PET-MAD-S 1.6+D3(BJ) (machine-learned potential) gives Br₆Cs₂GaNa (Fm3̄m, No. 225) a longitudinal sound velocity v_l (polycrystalline) of 2.968 km/s, a transverse acoustic velocity v_T in polycrystalline form of 1.722 km/s and an elastic Debye temperature θ_D of 179.7 K.
MS-B86bl predicts that O₂SbSc₂ (I4/mmm, No. 139) has a density of states within about 0.2 eV of the Fermi energy of 0.118 states/eV per atom.
r2SCAN+SOC gives Fe3ZnCd2 (P4/mmm) a density of states within about 0.2 eV of the Fermi energy of 0.453 states/eV per atom, a maximum local spin moment of 2.886 μB and a maximum absolute local orbital moment of 0.050 μB.
sX-LDA gives silicon phosphide (R3̄m, No. 166) a calculated smallest direct gap of 2.324 eV. As measured, SiP (Cmc21) has a band gap of 1.71 eV.
DFT (r2SCAN) gives IrSiZr (Pnma, No. 62) a ρ_calc of 10.75 g/cm^3, a mean NN distance of 2.566 Å, a unit-cell edge length a of 6.568 Å, a lattice constant b of 3.962 Å, a c-axis lattice parameter of 7.395 Å and a shortest interatomic distance involving Ir of 2.445 Å. Experimentally, it has a = 6.557, b = 3.942, c = 7.413 Å (orthorhombic Co2Si-type, Pnma setting, powder X-ray diffraction, on the paper's own axes).
DFT-PBEsol predicts that Sn₂Te₃ (P1, No. 1) has an E_form of -0.2 eV per atom.
PBEsol+DMFT gives Al₄FeTi₃ (P4/mmm, No. 123) a highest long-lived on-site d-electron moment in the paramagnetic (PM) phase of 0.313 μB, a largest unscreened (instantaneous) d-shell local moment of 1.673 μB and a quasiparticle mass renormalisation of 1.366.
TASK gives Ba2CaNAs (P4/mmm) a conduction-band effective mass of 0.26 mₑ.
DFT-PBEsol predicts that ordered AgZnAl₀.₅Ga₀.₅S₃ (P1, No. 1) (remark: doubtful) has an ε_s of 9.
TM predicts that BIr₃Sm (Pm3̄m, No. 221) (remark: doubtful: the run may have ended in a false, metastable or unconverged electronic or spin state) has a magnetic moment of 1.0 μB per atom.
PET-MAD-S 1.6 (machine-learned potential) gives Ag₆CdGa (P4/mmm, No. 123) (remark: without LO-TO splitting) a highest phonon wavenumber at q = 0 (without LO–TO splitting) of 153 cm-1.
PET-OMat-S (machine-learned potential) predicts that CoMn₂Ni₂Pt (P4mm, No. 99) has an E_form of 0.0 eV per atom.
DFT (r2SCAN) gives Fe₆PdPt (Fm3̄m, No. 225) a V/N of 13 Å³/atom.
AM05 predicts that iron distannide (Fddd, No. 70) (ferromagnetic configuration) has a density of states within about 0.4 eV of the Fermi energy of 0.768 states/eV per atom, a spin polarization P close to the Fermi level of -29.41 % and a maximum local spin moment of 1.684 μB. Experiment gives FeSn2 (tetragonal, I4/mcm) an ordered moment of 1.6 μB (for Fe, neutron diffraction).
DFT-PBEsol predicts that Be₃Hg₂Se₃Te₂ (Cm, No. 8) (+2% axial strain in the [010] direction) (remark: doubtful) has a direction-averaged hole mass m_h (harmonic mean) of 0.386 mₑ.
DFT-PBEsol predicts that calcium pyroniobate (C2/m, No. 12) has a V/N of 16 Å³/atom. Measurements on Ca2Nb2O7 (Pna21) find a volume of 12.72 Å³/atom (diffraction).